We ran rev-vdW-DF2 on Li$_{2}$IrBr$_{2}$Cl$_{4}$ in No. 2 ((001) in-plane biaxial strain of +2%) and found that its atomic volume is 22.3 A^3/atom.
We ran MACE-MPA-0 (machine-learned potential) on B2 TiPd in Pm-3m and found that its atomic volume is 16.2 A^3/atom. Experimentally, it has a volume of 16.08 Å³/atom (diffraction).
When CsUCuSe$_{3}$ in No. 63 ((100) in-plane biaxial strain of +1.5%) is calculated with SevenNet-l3i5 (machine-learned potential), the atomic volume is 30.9 A^3/atom. When unstrained CsUCuSe3 (Cmcm) is measured, the volume is 29.22 Å³/atom (153 K, diffraction).
We ran GGA-PBEsol on Ba$_{2}$CaSe$_{3}$ in No. 164 and found that its atomic volume is 31.7 A^3/atom.